{"compound": "Rb2K4Fe2O5", "space_group": "C2/m", "method": "PBE+U", "volume per atom [Å³/atom]": 21.6}
{"compound": "MgZn2O3", "space_group": "R3, #146", "method": "rigid-ion Morse (force field)", "volume per atom [Å³/atom]": 11.8}
{"compound": "TiCrC2", "space_group": "R-3m, #166", "method": "DFT (PBEsol)", "volume per atom [Å³/atom]": 8.9}
{"compound": "InGaPSb", "space_group": "P3m1, #156", "system": "biaxially strained by +0.5% in the (0001) plane", "method": "DFT (PBEsol)", "volume per atom [Å³/atom]": 27.1}
{"compound": "Bi3SbSeTe5", "space_group": "Cm, #8", "method": "DFT (PBEsol)", "volume per atom [Å³/atom]": 33.0}
{"compound": "Ni4GeSi3", "space_group": "R3, #146", "system": "biaxially strained by +0.5% in the (0001) plane", "method": "DFT (PBEsol)", "volume per atom [Å³/atom]": 11.6}
{"compound": "ilmenite-type MnSnO3", "space_group": "R-3", "system": "-1.5% biaxial strain in the (0001) plane", "method": "MACE-MPA-0 (machine-learned potential)", "volume per atom [Å³/atom]": 12.4, "measured": "unstrained MnSnO3 (R-3): volume = 12.02 Å³/atom (diffraction)"}
{"compound": "ZnGa2Te4", "space_group": "Aem2", "method": "PBE+D3", "volume per atom [Å³/atom]": 30.3}
{"compound": "HfZrVN3", "space_group": "Imm2, #44", "system": "biaxially strained by -2% in the (001) plane", "method": "SevenNet-l3i5 (machine-learned potential)", "volume per atom [Å³/atom]": 10.8}
{"compound": "Ca2Cl3Br", "space_group": "P3m1", "method": "r²SCAN+D3(BJ)", "volume per atom [Å³/atom]": 28.6}
{"compound": "FeCo2Ni", "space_group": "Cmmm, #65", "system": "biaxially strained by -0.5% in the (001) plane", "method": "MACE-MPA-0 (machine-learned potential)", "volume per atom [Å³/atom]": 11.1}
{"compound": "Cd2HgZnS4", "space_group": "P3m1, #156", "system": "ordered P3m1 structure with 30% unlike-atom pairs", "method": "DFT (PBEsol)", "volume per atom [Å³/atom]": 23.5}
{"compound": "Pb3SnTi2O9", "space_group": "Cmmm", "method": "DFT (r2SCAN)", "volume per atom [Å³/atom]": 12.7}
{"compound": "Ti2CN", "space_group": "P4/mmm, #123", "method": "DFT (PBE)", "volume per atom [Å³/atom]": 9.9}
{"compound": "RuCo2Pt3Ni2", "space_group": "P4mm", "method": "MACE-MPA-0 (machine-learned potential)", "volume per atom [Å³/atom]": 13.2}
{"compound": "wurtzite CuCl", "space_group": "P63mc", "method": "PET-OMAD-S+D3(BJ) (machine-learned potential)", "volume per atom [Å³/atom]": 17.8, "measured": "volume = 21.25 Å³/atom (diffraction)"}
{"compound": "Pd3HgCd3Sn", "space_group": "Pm, #6", "system": "biaxially strained by -1% in the (100) plane", "method": "DFT (PBE)", "volume per atom [Å³/atom]": 18.9}
{"compound": "Y3Pd4", "space_group": "R-3, #148", "system": "+4.5% [0001] uniaxial strain", "method": "MEAM (force field)", "volume per atom [Å³/atom]": 20.7}
{"compound": "In5GaSb6", "space_group": "C2/m, #12", "system": "pressurized to 0.5 GPa", "method": "MACE-MPA-0 (machine-learned potential)", "volume per atom [Å³/atom]": 27.5}
{"compound": "ZrMoSi", "space_group": "P-62m, #189", "system": "pressurized to 3 GPa", "method": "DFT (PBEsol)", "volume per atom [Å³/atom]": 16.2}
{"compound": "MgZn3O4", "space_group": "P3m1, #156", "system": "biaxially strained by -1% in the (0001) plane", "method": "DFT (r2SCAN)", "volume per atom [Å³/atom]": 11.7}
{"compound": "CuPt-ordered InGaAs2", "method": "PET-OMAD-S (machine-learned potential)", "volume per atom [Å³/atom]": 25.5}
{"compound": "Na2In2GeS6", "space_group": "Cc, #9", "method": "PET-MAD-S 1.6 (machine-learned potential)", "volume per atom [Å³/atom]": 25.6, "measured": "volume = 25.07 Å³/atom (293 K, diffraction)"}
{"compound": "SnSi3O8", "space_group": "P2/m, #10", "system": "biaxially strained by +0.8% in the (001) plane", "method": "MACE-MPA-0 (machine-learned potential)", "volume per atom [Å³/atom]": 9.2}
{"compound": "Ba3Cr2Si4O14", "space_group": "C2, #5", "method": "PBE+U", "volume per atom [Å³/atom]": 13.7}
{"compound": "Ta3CN2", "space_group": "Amm2, #38", "method": "DFT (PBE)", "volume per atom [Å³/atom]": 11.6}
{"compound": "cubic BAs", "space_group": "F-43m, #216", "method": "optB88-vdW", "volume per atom [Å³/atom]": 14.4, "measured": "volume = 13.63 Å³/atom (diffraction)"}
{"compound": "WTa3O8", "space_group": "Cmmm, #65", "method": "DFT (PBE)", "volume per atom [Å³/atom]": 11.8}
{"compound": "In2PAs", "space_group": "P-4m2, #115", "system": "pressurized to 0.5 GPa", "method": "PET-OMAD-S (machine-learned potential)", "volume per atom [Å³/atom]": 26.6}
{"compound": "Na2PtO2", "space_group": "Immm, #71", "system": "+1% [001] uniaxial strain", "method": "DFT (PBE)", "volume per atom [Å³/atom]": 14.2, "measured": "unstrained Na2PtO2 (Immm): volume = 13.71 Å³/atom (diffraction)"}
{"compound": "Mg3NiGa9Si5", "space_group": "P-62m", "method": "DFT (PBE)", "volume per atom [Å³/atom]": 17.5}
{"compound": "GeSnBr2I2", "space_group": "R3m, #160", "method": "DFT-LDA", "volume per atom [Å³/atom]": 32.2}